First-principles data

Task: estimate the DFT (PBE) result for PbCuAsS3 in Pmn21.
Answer: high-frequency dielectric constant 9.22

Task: estimate the r2SCAN with independent particles and r2SCAN's gap result for monoclinic W3Eu2O12 in C2/c (structure from r2SCAN relaxation).
Answer: high-frequency dielectric constant 5.26

Task: estimate the r2SCAN+D3 result for AlSmO3 perovskite.
Answer: high-frequency dielectric constant 4.10

Task: estimate the DFT (PBEsol) result for CdCl2-type NiCl2 (r2SCAN+U+rVV10 relaxed structure) (remark: on the structure from r²SCAN+U+rVV10).
Answer: high-frequency dielectric constant 5.65

Q: What does revPBE give for CdTe?
A: The high-frequency dielectric constant is 8.86.
Experimentally, CdTe (F-43m) has an electronic permittivity of 7.1.

Task: estimate the r2SCAN0 result for SmPO4 in P21/c.
Answer: high-frequency dielectric constant 3.07

Task: estimate the DFT (r2SCAN) result for orthorhombic KTiO5As in Pna21 (using the r2SCAN-rVV10 relaxed structure).
Answer: high-frequency dielectric constant 3.53

Task: estimate the r2SCAN+D3 result for wurtzite CdS in P63mc.
Answer: high-frequency dielectric constant 5.39
In the lab, it shows an electronic permittivity of 5.2 (wurtzite, 298 K).

Q: What does BLYP give for MgTa2O6 in P42/mnm?
A: The high-frequency dielectric constant is 5.04.

Task: estimate the revPBE+D3 result for rock-salt LiCl in Fm-3m.
Answer: high-frequency dielectric constant 3.02
In experiments on LiCl (Fm-3m), the electronic permittivity is 2.75 (NaCl structure, 290 K).

Q: What does RPBE give for triclinic Mo10Ag6O33 in P-1 (remark: it relaxed far from the starting structure)?
A: The high-frequency dielectric constant is 3.33.

Task: estimate the DFT (r2SCAN) result for tetragonal Li2B4O7 in I41cd (using the r2SCAN-rVV10 relaxed structure).
Answer: high-frequency dielectric constant 2.56

Q: What does DFT (PBEsol) give for β-PbF2 (structure from r2SCAN relaxation) (remark: on the structure from r²SCAN)?
A: The high-frequency dielectric constant is 3.39.
In the lab, it shows an electronic permittivity of 2.9 (fluorite, approximate value).

Q: What does PBE0 give for bismuthinite (Bi2S3) in Pnma?
A: The high-frequency dielectric constant is 9.73.
Measurements on it find an electronic permittivity of 10.9 (orthorhombic).

Task: estimate the r2SCAN with independent particles and HSE06's gap result for rutile MgF2 (structure from r2SCAN relaxation).
Answer: high-frequency dielectric constant 1.89
In experiments on MgF2 (P42/mnm), the electronic permittivity is 1.9 (rutile).

Task: estimate the hybrid DFT (HSE06) result for trigonal Nb2Mn4O9 in P-3c1 (structure from r2SCAN relaxation) (remark: on the structure from r²SCAN).
Answer: high-frequency dielectric constant 4.73

Task: estimate the hybrid DFT (HSE06) result for zinc-blende InP in F-43m.
Answer: high-frequency dielectric constant 9.14
Measurements on it find an electronic permittivity of 9.52 (single crystal, optical value extrapolated to zero energy).

Q: What does DFT (r2SCAN) give for LiNb3O8 in P21/c (on the r2SCAN+rVV10 structure)?
A: The high-frequency dielectric constant is 5.20.

Q: What does hybrid DFT (HSE06) give for orthorhombic ScGdO3 in Pnma (structure from r2SCAN relaxation) (remark: on the structure from r²SCAN)?
A: The high-frequency dielectric constant is 4.21.

Q: What does DFT (r2SCAN) give for Ba9SrTi10O30 in P4 (on the r2SCAN+D4 structure)?
A: The high-frequency dielectric constant is 5.51.

Q: What does PBEsol+U give for CdCl2-type NiI2 (remark: on the crystal relaxed again in that, with a U of 6.2 eV on Ni)?
A: The high-frequency dielectric constant is 6.46.

Task: estimate the hybrid DFT (HSE06) result for brown phase CuNd2BaO5 (structure from r2SCAN relaxation) (remark: on the structure from r²SCAN).
Answer: high-frequency dielectric constant 4.44

Task: estimate the RPBE result for orthorhombic AlGdO3.
Answer: high-frequency dielectric constant 4.48

Q: What does DFT (PBE) give for Ca3ZrSi2O9 in P21/c?
A: The high-frequency dielectric constant is 3.30.

Task: estimate the DFT (PBE) result for HgSb4S8 in C2/c.
Answer: high-frequency dielectric constant 10.4
When it is measured, the electronic permittivity is 7 (livingstonite, 295 K).

Q: What does DFT (r2SCAN) give for double perovskite TaAlCa2O6 (using the r2SCAN-rVV10 relaxed structure)?
A: The high-frequency dielectric constant is 4.00.

Q: What does DFT (PBE) give for rhombohedral AlNdO3?
A: The high-frequency dielectric constant is 4.56.

Q: What does r2SCANh give for kyawthuite (BiSbO4)?
A: The high-frequency dielectric constant is 4.67.

Task: estimate the revPBE+D3 result for Al2Mo3O12 in P21/c (remark: D3 may have made this false).
Answer: high-frequency dielectric constant 3.28

Q: What does DFT (r2SCAN) give for zinc-blende BeTe (r2SCAN-D4 optimized structure)?
A: The high-frequency dielectric constant is 6.90.
Experiment gives it an electronic permittivity of 7 (zinc blende, 298 K, infrared reflection).

Q: What does r2SCANh give for corundum (Al2O3)?
A: The high-frequency dielectric constant is 2.99.
Experimentally, it has an electronic permittivity of 3.1 (single crystal, 300 K).

Q: What does hybrid DFT (HSE06) give for euclase (BeAlSiO5H)?
A: The high-frequency dielectric constant is 2.70.